Simulation summary

Crystal	Space group	System	Functional	Remark	Result	expt.
NaCaSiO3(OH)	P21, No. 4	-	DD-r2SCANH	-	DD-r2SCANH minimum direct gap minus fundamental gap 0.00 eV	-
TiMnPd2Sb2	I-42d, No. 122	-	PBE	-	theoretical density 7.66 g cm⁻³; cohesive energy (E_coh) 4.09 eV/atom	-
LiLaTi2O6	Pmc21, No. 26	-	r2SCAN	-	ΔE_f -3.34 eV/atom	-
LiB (lithium monoboride)	P63/mmc, No. 194	-	r2SCAN	-	elastic shear modulus 35 GPa; E-modulus 90 GPa	-
NbSeCl	R3m, No. 160	-	PBE	-	calculated E_g (direct) 1.39 eV	-
Na2PbO3	C2/c	-	r2SCAN	-	theoretical density 6.56 g cm⁻³; energy relative to the most stable decomposition products 41 meV atom⁻¹; cohesive energy (E_coh) 3.70 eV/atom	-
LiFePd2	Fm-3m, No. 225	-	PBE	-	theoretical density 8.32 g cm⁻³; energy relative to the most stable decomposition products 20 meV atom⁻¹; cohesive energy (E_coh) 3.72 eV/atom; N(E_F) 0.78 per eV per atom	-
NbBr5	C2/m	-	HSE06	-	calculated E_g (direct) 2.48 eV	-
CsOs(PO4)2	C2/m	-	r2SCAN	-	volume per atom 15.7 Å3/atom	-
Ti2Nb3Al15	Immm, No. 71	-	r2SCAN	-	net magnetic moment μ 0.00 μB per atom	-
Li2PdTeO6	R3	-	r2SCAN	-	volume per atom 10.8 Å3/atom	-
Mn2Si2O7	Cm, No. 8	-	r2SCAN+U	-	calculated band gap 1.49 eV	-
Cs5S2Cl	P212121, No. 19	-	r2SCAN	-	calculated E_g (direct) 2.51 eV	-
thoreaulite (SnTa2O6)	-	-	G0W0 with the Bethe-Salpeter equation (from r2SCAN)	-	calculated optical bandgap at the G0W0/BSE level 3.41 eV; lowest G₀W₀-BSE excitation energy at Q = 0 3.44 eV; calculated binding energy of the exciton associated with the optical gap 0.30 eV	-
SrV8O20	P2, No. 3	-	HSE06	-	ΔE_f -2.51 eV/atom	-
Co2S3 (cobaltic sulfide)	R3, No. 146	-	r2SCAN	-	net magnetic moment μ 0.20 μB per atom	-
Nb9Ni4Ge	I4/mcm, No. 140	-	r2SCAN	-	theoretical density 8.73 g cm⁻³; energy relative to the most stable decomposition products 20 meV atom⁻¹; cohesive energy (E_coh) 5.97 eV/atom; N(E_F) 0.93 per eV per atom	-
UCuSn	P63/mmc, No. 194	-	PBE	-	ΔE_f -0.04 eV/atom	-
Cu3O4	Fm-3m	no spin	r2SCAN	-	ΔE_f -0.49 eV/atom	-
Tl2AuSbSe4	I-42m, No. 121	-	HSE06	-	calculated E_g (direct) 0.99 eV	-
Ni2SiO4	Fd-3m	-	r2SCAN+U	-	volume per atom 9.3 Å3/atom	volume 9.30 Å³/atom (296 K, diffraction)
ThFe2Si2C	P4/mmm	-	r2SCAN	the magnetic order is undecided	net magnetic moment μ 0.00 μB per atom	-
NaPF6 (sodium hexafluorophosphate)	Fm-3m, No. 225	-	PBE0	-	net magnetic moment μ 0.00 μB per atom	-
MnVF6	R-3, No. 148	-	r2SCAN	-	ΔE_f -3.08 eV/atom	-
LaB2N3	P-62m, No. 189	-	derived from the RPA on formation and cohesion (on PBEsol's orbitals)	-	RPA formation energy per N atom -2.64 eV	-
sarcopside-type Ni3(PO4)2	P21/c	-	r2SCAN+rVV10	-	ΔE_f -1.93 eV/atom	-
LuCo4B4	P42/nmc, No. 137	no spin	r2SCAN	-	ΔE_f -0.43 eV/atom	-
Tl2BrCl	R-3m, No. 166	-	r2SCAN+rVV10	-	volume per atom 34.0 Å3/atom	-
LaPt2Si	Cmcm, No. 63	compare: mixture	LDA	-	V_0 (LDA) 19.05 Å3/atom; energy of formation ΔE_f (DFT-LDA) -1.151 eV/atom	-
HfSiTe (hafnium silicon telluride)	P4/nmm, No. 129	-	PBE	-	theoretical density 7.95 g cm⁻³; energy relative to the most stable decomposition products -19 meV atom⁻¹; cohesive energy (E_coh) 5.17 eV/atom; N(E_F) 0.24 per eV per atom	density 8.47 g/cm³ (calculated from lattice parameters)
Cu3Si2Te2O13	P-1, No. 2	-	r2SCAN+D4	-	volume per atom 17.0 Å3/atom	-
AgV2Se4	I41/amd	-	r2SCAN+rVV10	-	maximum magnetic moment on an individual atom 1.72 μB; μ_0M 0.24 T; magnitude of the spin polarisation of the Fermi-level density of states 72 %; lowest energy among non-FM spin configurations, referenced to FM 58 meV per magnetic atom	-